When the (100) surface of spinel CuRh2S4 (space group Fd-3m) is calculated with RPBE, the DFT-RPBE adsorption energy E_ads of H is -0.35 eV.
When Mo4ZnB4 (space group P-4m2) is calculated with r²SCAN+rVV10, the volume is 10.7 Å3/atom.
When HfS6Sn2 (space group P-3m1) is calculated with r²SCAN+rVV10, the volume is 22.8 Å3/atom.
We ran r²SCAN on double perovskite CoNbO6Sr2 (space group Fm-3m) and found that its calculated bandgap is 1.57 eV.
When the ATS-type BPO4 molecular sieve at 8 bar and 420 K is calculated with PBE-D3(BJ), the framework energy above the quartz analogue is 2.84 kJ/mol per T.
We ran r²SCAN on Ru4B5 (space group P63/mmc) and found that its volume is 9.7 Å3/atom.
When Si: silicon with 1 Al, 1 Si and 1 H added, in charge state +2, structure 5b5998 is calculated with our DFT code (PBEsol), the energy relative to the initial configuration is -0.68 eV.
When Ag2BaSn2 (space group I4/mmm) is calculated with GGA-PBE, the volume is 27.7 Å3/atom. In the lab, Ag2BaSn2 (I4/mmm) shows a volume of 26.26 Å³/atom (diffraction).
We ran r²SCAN, with faces that a learned potential relaxed and DFT didn't on CuF6Sb (space group R-3) and found that its 5 nm particle formation energy from slabs optimized with a machine learning potential rather than DFT is -2.162 eV atom⁻¹.
When Pd3Pb (space group Pm-3m) is calculated with GGA-PBE, the volumetric mass density is 12.58 g/cm3, the decomposition energy (negative if stable) is -71 meV atom⁻¹, the cohesion energy is 3.80 eV atom⁻¹ and the D(E_F) is 0.20 per eV per atom. Experimentally, it has a density of 13.32 g/cm³ (synthetic).
When GeLi2S4Zn (space group Pc) is calculated with r²SCAN, the volumetric mass density is 2.90 g/cm3, the decomposition energy (negative if stable) is -24 meV atom⁻¹ and the cohesion energy is 3.58 eV atom⁻¹. Experiment gives GeLi2S4Zn (α, orthorhombic) a density of 2.922 g/cm³ (calculated from X-ray cell).
When the (11-22) face of HfZr2 (space group P-6m2) is calculated with r²SCAN, the surface energy is 1.84 J/m².
When vacancy on a fourfold site neighboring Sr in HfO2 for Δμ(O) = −3 eV is calculated with our DFT code (r²SCAN, Freysoldt), the trap depth of the first electron is 1.55 eV and the defect relaxation energy for the first captured electron is 1.04 eV.
When Cs2KAlO3 (space group C2/m) is calculated with r²SCAN, the formation energy per atom is -2.10 eV atom⁻¹.
We ran r²SCAN on α-H2O6P2Zr and found that its formation energy per atom is -2.31 eV atom⁻¹.
We ran DD-r²SCANH with spin-orbit coupling on CaIO2Sb (space group Cmmm) and found that its offset of the lowest direct gap above the band gap computed with DD-r²SCANH is 0.51 eV.
When Ge2La2NRu2 (space group P-4m2) (spin polarisation off) is calculated with r²SCAN, the volumetric mass density is 7.52 g/cm3, the cohesion energy is 5.45 eV atom⁻¹ and the D(E_F) is 0.598 per eV per atom.
We ran r²SCAN on the (11-20) face of Hf2IrPt5 (space group P-62m) and found that its surface energy is 2.11 J/m².
We ran HSE on Ca5FSb3 (space group Pnma) and found that its calculated bandgap is 1.62 eV.
When LiTlCl4 (space group P21/c) is calculated with r²SCAN+rVV10, the formation energy per atom is -1.32 eV atom⁻¹.
When a 6-µm-thick 3C-SiC drift layer with a doping concentration of 1 × 10¹⁶ cm⁻³ is calculated with VASP (PBE), the reverse breakdown voltage is 374 V, the drift velocity of electrons at breakdown is 1.44 10⁷ cm/s and the hole ionization threshold is 2.65 eV.
We ran our DFT code (r²SCAN) on a crystal of germanium grown at 700 °C with gallium impurities at a density of 10^20.15 cm⁻³ and found that its log10 of the hole concentration in cm⁻³ is 20.15, its acceptor ionisation energy is 0.00847 eV, its solid solubility as log10(atoms/cm³) is 20.82 and its thermodynamic supersaturation is -0.494 eV.
We ran VASP (PBE) on Tl in Ag at 350 °C and −1.5 GPa (remark: positive pressure is hydrostatic tension) and found that its vacancy–solute binding energy is 0.189 eV, its migration barrier for solute–vacancy exchange is 0.259 eV, its attempt frequency Γ_0 is 1.16 THz and its log10 of the solute diffusion coefficient in cm²/s is -13.56.
When As3ScSe6Ti2 (space group P-31m) is calculated with r²SCAN, the volume is 23.8 Å3/atom.